DFT results

Calculations on InBP2 (P-4m2) with PET-OMAD-S (machine-learned potential) yield an average volume per atom of 17.5 Å3/atom.
With r2SCAN, we obtain for moissanite-6H (SiC) (-1.5% [0001] uniaxial strain) an average volume per atom of 10.2 Å3/atom. When unstrained SiC (6-layer polytype, P63mc) is measured, the volume is 10.36 Å³/atom (diffraction).
Calculations on ScCl3 (Pm-3m) with r2SCAN (remark: doubtful) yield a CBM effective mass of 0.84 mₑ.
Calculations on CuAu-ordered GaAlAs2 with PBEsol (remark: doubtful) yield a CBM effective mass of 0.08 mₑ.